| Crystal | Symmetry | System | Method | Result | expt. |
|---|---|---|---|---|---|
| AlVO4 | P-421m | at 4 GPa | DFT (PBEsol) | lattice constant a 4.510 Å; lattice constant c 5.521 Å; density 4.197 g/cm³; mean distance to the nearest neighbour 1.795 Å; shortest distance from Al to its first shell of neighbours 1.797 Å; longest distance from Al to its first shell of neighbours 1.797 Å | - |
| CsCu2Br3 | Cmcm | - | r2SCAN meta-GGA | lattice constant a 9.674 Å; lattice constant b 12.63 Å; lattice constant c 5.771 Å; density 4.708 g/cm³; mean distance to the nearest neighbour 2.670 Å | a = 9.871, b = 12.348, c = 5.813 Å (diffraction, on the paper's own axes) |
| KNaFeF4 | I4mm | +1% uniaxial strain along [001] | DFT (PBEsol) | lattice constant a 4.120 Å; lattice constant c 12.22 Å; density 3.106 g/cm³; mean distance to the nearest neighbour 2.128 Å; shortest distance from K to its first shell of neighbours 2.447 Å; longest distance from K to its first shell of neighbours 2.929 Å | - |
| trigonal Te | P3121 | - | DFT (PBE) | lattice constant a 4.490 Å; lattice constant c 5.949 Å; density 6.121 g/cm³; mean distance to the nearest neighbour 2.885 Å | a = 4.457, c = 5.927 Å (hexagonal), density = 6.24 g/cm³ (hexagonal-rhombohedral, metallic) |
| kesterite Cu2ZnSnS4 | - | - | DFT (PBEsol) | lattice constant a 5.377 Å; lattice constant c 10.76 Å; density 4.690 g/cm³; mean distance to the nearest neighbour 2.303 Å | a = 5.434, c = 10.856 Å (kesterite, single crystal, single-crystal XRD), density = 4.404 g/cm³ (single crystal) |
| TiCoSi | P-62m | +1% uniaxial strain along [1-100] | DFT (PBEsol) | lattice constant a 5.998 Å; lattice constant c 3.666 Å; density 5.918 g/cm³; mean distance to the nearest neighbour 2.391 Å; shortest distance from Si to its first shell of neighbours 2.307 Å; longest distance from Si to its first shell of neighbours 2.595 Å | - |
| Li6FeB4O10 | P-1 | - | PBE+U | lattice constant a 3.331 Å; lattice constant b 6.719 Å; lattice constant c 9.337 Å | - |
| EuIn2As2 | P63/mmc | +1% uniaxial strain along [1-100] | DFT (PBEsol) | lattice constant a 4.239 Å; lattice constant c 17.45 Å; density 6.540 g/cm³; mean distance to the nearest neighbour 2.770 Å; shortest distance from As to its first shell of neighbours 2.705 Å; longest distance from As to its first shell of neighbours 3.036 Å | unstrained EuIn2As2 (hexagonal, P63/mmc): a = 4.207, c = 17.849 Å (single crystal, 150 K, single-crystal X-ray diffraction), density = 6.438 g/cm³ (single crystal, 90 K, calculated from X-ray cell) |
| BaSrTi2O6 | Imm2 | -0.75% biaxial strain in the (001) plane | DFT (PBEsol) | lattice constant a 5.538 Å; lattice constant b 7.785 Å; lattice constant c 5.621 Å; density 5.710 g/cm³; mean distance to the nearest neighbour 2.059 Å; shortest distance from Ba to its first shell of neighbours 2.740 Å | - |
| NaLiPd6 | C2/m | - | r2SCAN meta-GGA | lattice constant a 8.867 Å; lattice constant b 3.884 Å; lattice constant c 7.765 Å; density 9.227 g/cm³; mean distance to the nearest neighbour 2.712 Å; β of the conventional cell 115.9 ° | - |
| CoPt2NiSi4 | Pm | -3% biaxial strain in the (010) plane | r2SCAN meta-GGA | lattice constant a 5.119 Å; lattice constant b 3.585 Å; lattice constant c 5.687 Å; density 9.868 g/cm³; mean distance to the nearest neighbour 2.306 Å; shortest distance from Pt to its first shell of neighbours 2.410 Å | - |
| TaW2MoP4 | Pmm2 | +1% uniaxial strain along [100] | DFT (PBE) | lattice constant a 3.292 Å; lattice constant b 6.454 Å; lattice constant c 5.644 Å; density 10.64 g/cm³; mean distance to the nearest neighbour 2.472 Å; shortest distance from W to its first shell of neighbours 2.478 Å | - |